Compound & Space group & Theory & Mean atomic volume [Å^3/atom] & experiment \\
\hline
Sn3Ge4SiC2 & Cm & PBE & 21.2 & - \\
LiAgF2 & I-42d & PBE & 13.8 & - \\
Ni8Ag2Cu2SnSb3 & I4/mmm & LDA & 13.3 & - \\
PdSe & P63/mmc & PET-MAD-S 1.6 (machine-learned potential) & 18.5 & PdSe (P42/mbc): volume 19.50 Å³/atom (153 K, diffraction) \\